First-principles data

- MoN₄TiZr₂ [P2/m, No. 10]: PET-MAD-S 1.6 (machine-learned potential) average volume per atom 11 Å³ per atom
- SnMo2S5Te [P3m1]: rev-vdW-DF2 density 5.418 g/cm³, ⟨d_NN⟩ 2.516 angstrom, a 3.379 angstrom, unit-cell parameter c 18.55 angstrom, average Sn-site bond length (6 nearest neighbors) 2.555 angstrom
- PaRu2In [Fm-3m]: r²SCAN (remark: doubtful: the average over energy may be far from the value at the Fermi level itself, and can even change the other way) near-Fermi-level density of states (DOS, window half-width ≈ 0.2 eV) 0.993 states/eV per atom, average band velocity magnitude at E_F 1.231 10⁵ m/s
- AlGe₃MoV [Cm, No. 8], lattice parameters set to VMoSiGe₃ values: LDA near-Fermi-level density of states (DOS, window half-width ≈ 0.4 eV) 0.519 states/eV per atom
- GaNiRhZn [F4̄3m, No. 216], (110)-plane biaxial strain: +3.6%, cell clamped out of plane: HSE06 near-Fermi-level density of states (DOS, window half-width ≈ 0.2 eV) 0.352 states/eV per atom, average band velocity magnitude at E_F 6.026 10⁵ m/s, strain energy per atom 36.84 meV per atom, average in-plane stress (σ_xx + σ_yy)/2 (tensile > 0) 11.56 GPa
- Cd5Mg3Se6Te2 [R3m]: PBEsol calculated lowest direct band-gap energy E_dir 0.196 eV
- AlCaNi₂ [P4/mmm, No. 123]: SevenNet-l3i5 (machine-learned potential) (remark: without LO-TO splitting) highest optical phonon frequency at Γ 281 cm⁻¹
- C₂₂H₈S₆ [P1̄, No. 2]: rVV10 average volume per atom 12 Å³ per atom [experiment: volume 12.17 Å³/atom (298 K, diffraction)]
- PdRu₃Zr₈ [P4/mmm, No. 123]: HSE06 near-Fermi-level density of states (DOS, window half-width ≈ 0.4 eV) 0.652 states/eV per atom
- GeHfMg₂O₆ [R3, No. 146], +3.6% [0001] uniaxial strain: PET-MAD-S 1.6+D3(BJ) (machine-learned potential) strain energy per atom 9.656 meV per atom, uniaxial stress σ (positive in tension) 8.069 GPa
- AgAu3Hg4S4 [P-1], +3% biaxial strain in the (100) plane: HSE06 calculated lowest direct band-gap energy E_dir 1.881 eV, strain energy per atom 4.769 meV per atom, average in-plane stress (σ_xx + σ_yy)/2 (tensile > 0) 0.895 GPa
- CrHf₄N₆Nb [Amm2, No. 38]: PBEsol bulk modulus 251 GPa
- stannite Cu₂GeHgS₄ [I4̄2m, No. 121], (100)-plane biaxial strain: +1%: r²SCAN calculated bandgap energy 0.3 eV [experiment: unstrained Cu2GeHgS4 (high-temperature orthorhombic, Pmn21): band gap 1.6 eV]
- AlB₂Mn₂ MAB phase: PBEsol average volume per atom 9 Å³ per atom [experiment: volume 9.35 Å³/atom (diffraction)]
- Sc3InAlN5 [R3m], +1.5% biaxial strain in the (10-10) plane: r²SCAN (remark: doubtful) m_e* 0.49 m₀
- BaCaFeO₆Sr [P4/nmm, No. 129]: HSE06 maximum spin magnetic moment on a single atom 2.627 Bohr magnetons
- Zr2CoSi2 [C2/m], -0.75% uniaxial strain along [001]: r²SCAN a 9.903 angstrom, b-axis length 3.880 angstrom, unit-cell parameter c 9.368 angstrom, density 6.243 g/cm³, ⟨d_NN⟩ 2.461 angstrom, min. Co–1NN distance 2.259 angstrom
- F₂OTi [P4/mmm, No. 123]: LDA formation energy from the elements -3.5 eV atom⁻¹
- Ge₆SSe₆Sn [R3m, No. 160]: HISS average volume per atom 24 Å³ per atom
- Si3C2Sn [P3m1], +0.75% biaxial strain in the (0001) plane: PBEsol calculated bandgap energy 0.0 eV
- Mg₂Se₅TeZn₄ [Cm, No. 8], (100)-plane biaxial strain: +2%: evGW@r2SCAN calculated bandgap energy 2.7 eV
- LaOs4As12 [Im-3], -2.4% uniaxial strain along [111], other dimensions held: r²SCAN ⟨d_NN⟩ 2.486 angstrom, min. Os–1NN distance 2.436 angstrom, longest Os–X distance (X = first-shell neighbor) 2.450 angstrom
- TiTa3 [Fm-3m]: AM05 near-Fermi-level density of states (DOS, window half-width ≈ 0.2 eV) 1.694 states/eV per atom, average band velocity magnitude at E_F 4.291 10⁵ m/s
- MnPt2Sb [I4/mmm], on the lattice of MnRh2Sb: PBEsol ⟨d_NN⟩ 2.710 angstrom, average Pt-site bond length (12 nearest neighbors) 2.769 angstrom
- Ag₇Ge [Fm3̄m, No. 225]: PBEsol bulk modulus 114 GPa
- Al₂CoIr₂Ti₂V [I4̄, No. 82]: r²SCAN net magnetic moment μ 0.5 μ_B/atom
- CsRbLa2O4 [P-6m2], -1% uniaxial strain along [1-100]: PBEsol average volume per atom 20 Å³ per atom
- ScCoBC [Pmc21]: HSE06 near-Fermi-level density of states (DOS, window half-width ≈ 0.4 eV) 0.349 states/eV per atom
- Ca₂HfO₆Ti [I4/m, No. 87]: RS-DDH calculated bandgap energy 4.9 eV
- NaLiV2S4 [P-3m1]: TM hole eff. mass (directional harmonic avg.) 1.078 m₀
- phenanthrene (C₁₄H₁₀), pressure: 6 GPa: HSE06+D3(BJ) (remark: doubtful: the cell isn't fully relaxed) calculated bandgap energy 3.1 eV
- Al₃Cu₂HfNiSc₂ [Imm2, No. 44]: r²SCAN near-Fermi-level density of states (DOS, window half-width ≈ 0.4 eV) 0.470 states/eV per atom, E − E(Amm2 ordering) -1.735 meV per atom